When HfNi6InGa6 intermetallic in R-3m is calculated with r²SCAN+rVV10, the shear modulus G is 60 GPa and the Young's modulus E is 158 GPa.

When NbGa3 intermetallic in I4/mmm is calculated with DFT (r2SCAN), the shear modulus G is 98 GPa and the Young's modulus E is 238 GPa.

When hexagonal TaB2 is calculated with DFT (r2SCAN), the shear modulus G is 210 GPa and the Young's modulus E is 516 GPa. In experiments on TaB2 (P6/mmm), the shear modulus is 228 GPa (powder) and the Young's modulus is 478 GPa (ceramic, 298 K, extrapolated to zero porosity).

We ran DFT (r2SCAN) on ordered CuGa0.5Al0.5O2 in R-3m and found that its shear modulus G is 76 GPa and its Young's modulus E is 200 GPa.

When Rb6PtTe2 (rubidium platinum telluride) in Immm is calculated with r²SCAN+rVV10, the shear modulus G is 5 GPa and the Young's modulus E is 14 GPa.

We ran DFT (r2SCAN) on KTi6Ru6Al2Bi2 in Pmm2 and found that its shear modulus G is 57 GPa and its Young's modulus E is 137 GPa.

When sodalite-type ZnO is calculated with DFT-PBEsol, the shear modulus G is 27 GPa and the Young's modulus E is 75 GPa. Experimentally, ZnO (hexagonal, P63mc) has a shear modulus of 45 GPa (293 K, polycrystal average from single-crystal data). Experimentally, ZnO (wurtzite, P63mc) has a Young's modulus of 124 GPa.

We ran DFT (r2SCAN) on Mg2PBr in R-3m and found that its shear modulus G is 19 GPa and its Young's modulus E is 52 GPa.

We ran DFT (r2SCAN) on LiInF4 in Pbcn and found that its shear modulus G is 37 GPa and its Young's modulus E is 96 GPa.

When Cs5Nb12O32 (cesium niobium oxide) in C2/m is calculated with DFT (r2SCAN), the shear modulus G is 22 GPa and the Young's modulus E is 58 GPa.

We ran DFT (r2SCAN) on Lu3NiRh2 in P4/mmm and found that its shear modulus G is 49 GPa and its Young's modulus E is 130 GPa.

We ran DFT (r2SCAN) on CdBeTe2 in Pna21 and found that its shear modulus G is 24 GPa and its Young's modulus E is 62 GPa.

We ran DFT (r2SCAN) on Cu3Se2 (copper selenide) in Imma and found that its shear modulus G is 21 GPa and its Young's modulus E is 57 GPa.

When MnMoN2 (manganese molybdenum nitride) in Pbcm is calculated with DFT (r2SCAN), the shear modulus G is 126 GPa and the Young's modulus E is 325 GPa.

We ran DFT (r2SCAN) on Cu7Se4 (copper selenide) in C2/m and found that its shear modulus G is 18 GPa and its Young's modulus E is 46 GPa.

We ran DFT (r2SCAN) on Li4FeCoN2 (lithium iron cobalt nitride) in P-3m1 and found that its shear modulus G is 47 GPa and its Young's modulus E is 115 GPa.

When Cu3ScO6 (copper scandium oxide) in Cmmm is calculated with r²SCAN+U+rVV10, the shear modulus G is 79 GPa and the Young's modulus E is 209 GPa.

We ran DFT (r2SCAN) on Sc6Ni16Ge7 in Fm-3m and found that its shear modulus G is 77 GPa and its Young's modulus E is 199 GPa.

When MgSb2 (magnesium antimonide) in Immm is calculated with r²SCAN+rVV10, the shear modulus G is 27 GPa and the Young's modulus E is 69 GPa.

When Bi8S3 (bismuth sulfide) in R-3m is calculated with r²SCAN+rVV10, the shear modulus G is 19 GPa and the Young's modulus E is 48 GPa.

When Ca3MgSnTe5 (calcium magnesium tin telluride) in R3m is calculated with r²SCAN+rVV10, the shear modulus G is 26 GPa and the Young's modulus E is 66 GPa.

We ran r²SCAN+rVV10 on Cs2SiAs2 in P42/mcm and found that its shear modulus G is 10 GPa and its Young's modulus E is 26 GPa.

When Ti4Au4C3 in R-3m is calculated with DFT (r2SCAN), the shear modulus G is 79 GPa and the Young's modulus E is 207 GPa.

We ran DFT (r2SCAN) on Be4Sb2Te3 in P-4m2 and found that its shear modulus G is 35 GPa and its Young's modulus E is 86 GPa.